DFT results

Compound & Symmetry & measured & Functional & Wavenumber shift per unit pressure of the highest-lying mode [cm-1/GPa] & −d ln ω_max/d ln V & γ_min for phonon modes with ω ≥ 50 cm-1 & Bulk modulus [GPa] \\
\hline
L12 scandium trialuminide & Pm-3m & bulk modulus = 91.5 GPa (L12 ordered cubic, 298 K) & r2SCAN meta-GGA & 5.7 & 1.55 & 1.5 & 94 \\